formula; space group; case; functional; remark; result; expt.
orthorhombic W2S3Se; Pmm2; -; PBE+rVV10L; doubtful: it includes the strain energy of another functional's geometry; formation energy from the elements -0.79 eV atom⁻¹; -
monoclinic Ti3VSi4; Pm; -; r2SCAN+rVV10; -; mean density of states in a window of roughly ±0.2 eV centred on E_F 0.501 states/eV per atom; -
tetragonal Pt8In2Se; P4/mmm; -; PET-OMat-S (machine-learned potential); -; B_0 159 GPa; -
Bi2Te2S; -; sheet, +1% biaxial strain in its plane; PBEsol; -; conduction-band effective mass 0.09 m_e; -
hexagonal MoWS4; P-6m2; external pressure of 1 GPa; optB88-vdW; -; calculated energy gap 0.74 eV; MoWS4 (alloy, P63/mmc) at ambient pressure: band gap 1.4 eV (photoluminescence at ambient conditions)
SnGe9; Imm2; -; PET-OMat-S (machine-learned potential); -; "Hill shear modulus 37.21 GPa; Young's modulus (Voigt–Reuss–Hill average) 90.31 GPa"; -
hexagonal Sr4Co9In13; P-6m2; -; PBE; -; largest atomic spin magnetic moment 1.100 μB; -
orthorhombic GeSiO4; Fmmm; external pressure of 3 GPa; PBE; doubtful; hole eff. mass (directional harmonic avg.) 1.716 m_e; -